BEEF-vdW run on C12H12Br2Cl2CuN2 in P-1, no. 2 finished: largest spin moment on one atom = 0.459 μB
GAM run on Sr3NiO4 in R-3c, no. 167 finished: largest spin moment on one atom = 1.269 μB
r²SCAN run on MnAlBSnO6 in R3, no. 146 finished: largest spin moment on one atom = 4.494 μB
HISS run on Ta2TiVO8 in Cmmm, no. 65 finished: largest spin moment on one atom = 2.389 μB
optB88-vdW+SOC run on ZrMnIrSn in F-43m, no. 216, with the lattice vectors of TiMnIrSn finished: largest spin moment on one atom = 0.000 μB
LDA run on KCdCrBr6 in P312, no. 149, -1% (0001) biaxial strain finished: largest spin moment on one atom = 2.739 μB
GGA-PBEsol run on Ba2LaRuO6 in P-1, no. 2 (remark: doubtful: differences from other cells or methods may come from unequal k-meshes, smearings or other settings) finished: largest spin moment on one atom = 1.498 μB [experimental value: ordered moment 1.96 μB (powder, for Ru, neutron diffraction)]
HSE03 run on Mo4ReS9Te in Cm, -2.4% biaxial strain in the (001) plane, other dimensions held finished: largest spin moment on one atom = 0.529 μB
HSEsol run on PrNiO2 in P4/mmm, no. 123 finished: largest spin moment on one atom = 1.899 μB
HSE03 run on Mo2Re2S3Te5 in P3m1, no. 156 finished: largest spin moment on one atom = 0.819 μB
B1WC run on NiNa2Mn2O6 in R3, no. 146 finished: largest spin moment on one atom = 2.874 μB
r²SCAN run on BaV3O8 in P2_1/m, no. 11 finished: largest spin moment on one atom = 0.908 μB